Computed values

We ran HSE06 hybrid DFT on orthorhombic NbP (Pnma) and found that its calculated Eg is 0.00 eV. In experiments on NbP (non-centrosymmetric tetragonal, I41md), the band gap is 0 eV (metallic, no gap).